Simulation summary

crystal; symmetry; functional; volume [Å³/atom]; observed
Y₂Sc₃Se₅; #156; r2SCAN; 21.9; -
SrLaRh2O6; Pmn21; r2SCAN; 12.3; -
Na₂BiNbO₆; #14; HSE06; 12.2; -
Zr₆NbN₈; #225; PBEsol; 12.2; -
ZrTeSe; #156; r²SCAN+D4; 28.9; -
LiBa₃CeMgCd₄As₇; #160; r2SCAN; 27.2; -
RuGe; Pm-3m; r2SCAN; 13.6; -
VMoN₂; #187; r2SCAN; 9.3; -
NaLiMnTe₂; #156; r²SCAN+rVV10; 26.6; -
Aurivillius-phase SrBi₂Ta₂O₉; #36; HSE06; 14.0; volume = 14.20 Å³/atom (diffraction)
SrCuSF; #129; r2SCAN; 16.8; volume = 16.94 Å³/atom (diffraction)
HoScHg; #62; r2SCAN; 24.6; -
MoTc; #221; r2SCAN; 15.0; -
Mg₈Cu₈GaSn₇; #216; r2SCAN; 19.4; -
fergusonite GdNbO₄; -; r2SCAN; 12.7; -
Y₂Rh₃Cu; #166; PBEsol; 16.8; -